Simulation summary

Task: estimate the Boltzmann equation in r²SCAN result for TaNbO4 (space group C2/m).
Answer: off-diagonal fraction κOD/κL at 300 K (BTE, r2SCAN) 1.88 %, ratio of maximum to minimum directional lattice thermal conductivity at 300 K from the Boltzmann transport equation with the r2SCAN functional 1.65, lowest directional κL at 300 K (r2SCAN) 8.95 W/(m K), ⟨Γ/ω⟩ (phonon BTE, r2SCAN, 300 K) 1.13 % and Tr(κL)/3 at 300 K from DFT (r2SCAN) and the Boltzmann transport equation 11.28 W/(m K)

Q: What does Boltzmann equation in r²SCAN give for monoclinic Mg₂Si₂As₃P (space group C2)?
A: The off-diagonal fraction κOD/κL at 300 K (BTE, r2SCAN) is 0.00 %, the ratio of maximum to minimum directional lattice thermal conductivity at 300 K from the Boltzmann transport equation with the r2SCAN functional is 1.07, the lowest principal lattice thermal conductivity at 300 K from the phonon Boltzmann equation with r2SCAN force constants is 17.03 W/(m K), the ⟨Γ/ω⟩ (phonon BTE, r2SCAN, 300 K) is 0.60 % and the r²SCAN-calculated mean κph at 300 K is 17.7 W/(m K).

Q: What does Boltzmann equation in r²SCAN+rVV10 give for trigonal InSiS₃ (space group P3̄1m)?
A: The off-diagonal fraction κOD/κL at 300 K (BTE, r2SCAN) is 2.67 %, the ratio of maximum to minimum directional lattice thermal conductivity at 300 K from the Boltzmann transport equation with the r2SCAN functional is 3.24, the lowest principal lattice thermal conductivity at 300 K from the phonon Boltzmann equation with r2SCAN force constants is 2.13 W/(m K), the ⟨Γ/ω⟩ (phonon BTE, r2SCAN, 300 K) is 1.87 % and the average κ_lat (r2SCAN+vdW, 300 K) is 5.3 W/(m K).

Task: estimate the Boltzmann equation in r²SCAN result for CsYHgSe3 (space group Cmcm).
Answer: off-diagonal fraction κOD/κL at 300 K (BTE, r2SCAN) 11.43 %, r2SCAN anisotropy ratio (max/min) of the lattice thermal conductivity κL at 300 K 3.53, lowest directional κL at 300 K (r2SCAN) 0.37 W/(m K), r2SCAN average phonon linewidth-to-frequency ratio at 300 K 3.8 % and Tr(κL)/3 at 300 K from DFT (r2SCAN) and the Boltzmann transport equation 0.85 W/(m K)

Task: estimate the Boltzmann equation in r²SCAN result for monoclinic AgSrO₂ (space group C2/m).
Answer: off-diagonal fraction κOD/κL at 300 K (BTE, r2SCAN) 3.60 %, ratio of maximum to minimum directional lattice thermal conductivity at 300 K from the Boltzmann transport equation with the r2SCAN functional 1.30, lowest principal lattice thermal conductivity at 300 K from the phonon Boltzmann equation with r2SCAN force constants 5.02 W/(m K), ⟨Γ/ω⟩ (phonon BTE, r2SCAN, 300 K) 1.90 %, Tr(κL)/3 at 300 K from DFT (r2SCAN) and the Boltzmann transport equation 5.54 W/(m K) and isotropically averaged lattice contribution to the thermal conductivity for a crystallite size of 20 nm at 300 K (DFT, r2SCAN) 2.81 W/(m K)

Q: What does Boltzmann equation in r²SCAN+rVV10 give for spinel SnInCuS₄ (space group Imma)?
A: The off-diagonal fraction κOD/κL at 300 K (BTE, r2SCAN) is 4.27 %, the ratio of maximum to minimum directional lattice thermal conductivity at 300 K from the Boltzmann transport equation with the r2SCAN functional is 1.27, the lowest principal lattice thermal conductivity at 300 K from the phonon Boltzmann equation with r2SCAN force constants is 4.28 W/(m K), the mean fractional phonon linewidth ⟨Γ/ω⟩ at T = 300 K from vdW-corrected r²SCAN is 2.3 % and the Tr(κL)/3 at 300 K from DFT (r2SCAN) and the Boltzmann transport equation is 4.96 W/(m K).

Q: What does Boltzmann equation in r²SCAN give for chalcopyrite copper gallium ditelluride (space group I4̄2d)?
A: The off-diagonal fraction κOD/κL at 300 K (BTE, r2SCAN) is 1.25 %, the r2SCAN anisotropy ratio (max/min) of the lattice thermal conductivity κL at 300 K is 1, the lowest directional κL at 300 K (r2SCAN) is 11.74 W/(m K), the r2SCAN average phonon linewidth-to-frequency ratio at 300 K is 1.0 % and the Tr(κL)/3 at 300 K from DFT (r2SCAN) and the Boltzmann transport equation is 11.75 W/(m K).
In experiments on it, the thermal conductivity is 6.7 W/(m K) (300 K, less the electrons' part, lattice part).

Task: estimate the Boltzmann equation in r²SCAN+rVV10 result for half-Heusler TiNiSn (space group F-43m).
Answer: off-diagonal fraction κOD/κL at 300 K (BTE, r2SCAN) 0.46 %, ratio of maximum to minimum directional lattice thermal conductivity at 300 K from the Boltzmann transport equation with the r2SCAN functional 1.00, lowest principal lattice thermal conductivity at 300 K from the phonon Boltzmann equation with r2SCAN force constants 18.59 W/(m K), mean fractional phonon linewidth ⟨Γ/ω⟩ at T = 300 K from vdW-corrected r²SCAN 0.5 % and Tr(κL)/3 at 300 K from DFT (r2SCAN) and the Boltzmann transport equation 18.59 W/(m K)
Measurements on it find a thermal conductivity of 6.9 W/(m K) (half-Heusler, 298 K, lattice part, as cast, electronic part subtracted by Wiedemann-Franz).

Q: What does Boltzmann equation in r²SCAN give for orthorhombic lithium metathiogermanate (space group Cmc2₁)?
A: The off-diagonal fraction κOD/κL at 300 K (BTE, r2SCAN) is 2.77 %, the ratio of maximum to minimum directional lattice thermal conductivity at 300 K from the Boltzmann transport equation with the r2SCAN functional is 1.47, the lowest principal lattice thermal conductivity at 300 K from the phonon Boltzmann equation with r2SCAN force constants is 5.32 W/(m K), the ⟨Γ/ω⟩ (phonon BTE, r2SCAN, 300 K) is 1.46 % and the Tr(κL)/3 at 300 K from DFT (r2SCAN) and the Boltzmann transport equation is 6.44 W/(m K).

Task: estimate the Boltzmann equation in r²SCAN result for orthorhombic RuAs₄ (space group C222₁).
Answer: off-diagonal fraction κOD/κL at 300 K (BTE, r2SCAN) 0.73 %, ratio of maximum to minimum directional lattice thermal conductivity at 300 K from the Boltzmann transport equation with the r2SCAN functional 1.31, lowest principal lattice thermal conductivity at 300 K from the phonon Boltzmann equation with r2SCAN force constants 10.47 W/(m K), ⟨Γ/ω⟩ (phonon BTE, r2SCAN, 300 K) 0.37 % and r²SCAN-calculated mean κph at 300 K 11.6 W/(m K)

Q: What does Boltzmann equation in r²SCAN+rVV10 give for tetragonal AlGaMgSe₄ (space group I4̄)?
A: The off-diagonal fraction κOD/κL at 300 K (BTE, r2SCAN) is 1.00 %, the ratio of maximum to minimum directional lattice thermal conductivity at 300 K from the Boltzmann transport equation with the r2SCAN functional is 1.39, the lowest principal lattice thermal conductivity at 300 K from the phonon Boltzmann equation with r2SCAN force constants is 6.75 W/(m K), the ⟨Γ/ω⟩ (phonon BTE, r2SCAN, 300 K) is 0.80 % and the average κ_lat (r2SCAN+vdW, 300 K) is 7.62 W/(m K).

Q: What does Boltzmann equation in r²SCAN+rVV10 give for orthorhombic AuKSe (space group Cmcm)?
A: The off-diagonal fraction κOD/κL at 300 K (BTE, r2SCAN) is 8.33 %, the ratio of maximum to minimum directional lattice thermal conductivity at 300 K from the Boltzmann transport equation with the r2SCAN functional is 3.13, the lowest principal lattice thermal conductivity at 300 K from the phonon Boltzmann equation with r2SCAN force constants is 0.50 W/(m K), the ⟨Γ/ω⟩ (phonon BTE, r2SCAN, 300 K) is 5.92 % and the average κ_lat (r2SCAN+vdW, 300 K) is 0.90 W/(m K).